Computed values

According to OFR2, ordered CdSe0.5Te0.5 (space group R3m, No. 160) (constrained to the Hg2SeTe lattice) has a computed minimum direct band gap of 0.352 eV.
According to SevenNet-0+D3(BJ) (machine-learned potential), In4Ga2P5As (space group P3m1, No. 156) has an enthalpy of formation of -0.21 eV/atom.
At the HSE06 level, Rb2Ge3Te5 (space group C2/m, No. 12) shows a V/N of 36.8 Å³ per atom.
At the PBEsol level, CaAuGa (space group Pnma, No. 62) shows an enthalpy of formation of -0.74 eV/atom.
According to PBEsol, ordered Si0.5Sn0.5 (space group P4122, No. 91) has an enthalpy of formation of 0.15 eV/atom.
At the r²SCAN+D3(BJ) level, NbV2Si (space group Ama2) shows a V/N of 13.8 Å³ per atom.
At the mBEEF level, AlB2-type yttrium disilicide (-2% strain applied along the [0001] axis) shows a V/N of 18.7 Å³ per atom. In the lab, unstrained YSi2 (P6/mmm) shows a volume of 17.53 Å³/atom (diffraction).
At the HSE06+D3 level, Ga6TeSe2S3 (space group P3m1, No. 156) (+1.5% strain applied along the [1-100] axis) shows a computed minimum direct band gap of 0.760 eV, an elastic strain energy of 1.784 meV per atom and a tension-positive uniaxial stress of 1.370 GPa.
According to OFR2, Ag2S (silver sulfide) (space group Cmcm, No. 63) has a V/N of 19.6 Å³ per atom. Measurements on Ag2S (P21/c) find a volume of 18.90 Å³/atom (diffraction).
According to r2SCAN, Rb2Na2Pb4SbAs3 (space group Cm) (+1% biaxial strain in the (001) plane) (remark: doubtful) has a conduction-band effective mass of 0.27 m_0.
According to rev-vdW-DF2, ordered InTe0.5Se0.5 (space group P3m1, No. 156) has a K0 of 24 GPa.
At the PBEsol level, CoPdHf3Si4 (space group Cm, No. 8) shows an enthalpy of formation of -0.80 eV/atom.